Simulation summary

Compound  Symmetry  experiment  Theory  V/N [Å³/atom]
C12H8FeN2  P2_1/m  volume = 10.34 Å³/atom (120 K, diffraction)  r²SCAN+rVV10  9.8